{"compound": "NaBiSe2", "space_group": "R-3m, No. 166", "method": "r2SCAN", "net moment [μB per atom]": 0.0}
{"compound": "MgPo", "space_group": "P6_3/mmc, No. 194", "method": "r2SCAN+rVV10", "net moment [μB per atom]": 0.0}
{"compound": "Be6GeSi4O12", "space_group": "I-43m, No. 217", "method": "r2SCAN", "net moment [μB per atom]": 0.0}
{"compound": "GaAl(H2S)BrCl5·H2O", "space_group": "P2_1, No. 4", "method": "r2SCAN+rVV10", "net moment [μB per atom]": 0.0}
{"compound": "Hg2CdSe2S", "space_group": "Cmc2_1, No. 36", "method": "r2SCAN+rVV10", "net moment [μB per atom]": 0.0}
{"compound": "CsK8Br", "space_group": "I4/mmm, No. 139", "method": "optB86b-vdW", "net moment [μB per atom]": 0.0}
{"compound": "NbMo2C2", "space_group": "R-3m, No. 166", "method": "r2SCAN", "net moment [μB per atom]": 0.0}
{"compound": "Pb2NiO4", "space_group": "P4_122, No. 91", "method": "r2SCAN+U", "net moment [μB per atom]": 0.0}
{"compound": "CdZn2TeIBr3", "space_group": "C222_1, No. 20", "method": "r2SCAN", "net moment [μB per atom]": 0.0}
{"compound": "Ba3O", "space_group": "P63/mcm", "method": "r2SCAN+rVV10", "net moment [μB per atom]": 0.3}
{"compound": "Hg2In4P5Se", "space_group": "Cm, No. 8", "method": "r2SCAN+rVV10", "net moment [μB per atom]": 0.0}
{"compound": "LiBiSe2", "space_group": "R-3m, No. 166", "method": "r2SCAN+rVV10", "net moment [μB per atom]": 0.0}
{"compound": "NaSb", "space_group": "P2_1/c, No. 14", "method": "r2SCAN+rVV10", "net moment [μB per atom]": 0.0}
{"compound": "ScTaB4", "space_group": "P6/mmm", "method": "r2SCAN", "net moment [μB per atom]": 0.0}
{"compound": "LaNb2B6", "space_group": "Cmmm", "method": "r2SCAN", "net moment [μB per atom]": 0.0}
{"compound": "LiAgTiO3", "space_group": "R3c, No. 161", "method": "HSE06", "net moment [μB per atom]": 0.0}
{"compound": "ScOs2", "space_group": "P63/mmc", "method": "r2SCAN", "net moment [μB per atom]": 0.0}
{"compound": "Sc2BC2", "space_group": "I4/mmm, No. 139", "method": "PBEsol", "net moment [μB per atom]": 0.0}
{"compound": "K2LiSi4As5Te2", "space_group": "Cmc2_1, No. 36", "method": "LDA", "net moment [μB per atom]": 0.0}
{"compound": "Cu2O(SeO3)", "space_group": "P2_1/c, No. 14", "method": "r2SCAN+U", "net moment [μB per atom]": 0.0, "lab value": "Cu2O(SeO3) (P213): saturation moment per atom 0.1429 μB (single crystal, 2 K, SQUID magnetometry)"}
{"compound": "TmOs2Si2", "space_group": "I4/mmm", "method": "r2SCAN", "remark": "4f moments left out", "net moment [μB per atom]": 0.0}
{"compound": "Ge31Si", "space_group": "I-43m, No. 217", "method": "r2SCAN", "net moment [μB per atom]": 0.0}
{"compound": "Zn4B6O12Se", "space_group": "I-43m, No. 217", "method": "HSE06", "net moment [μB per atom]": 0.0}
{"compound": "Re3H", "space_group": "R-3c, No. 167", "method": "r2SCAN", "net moment [μB per atom]": 0.0}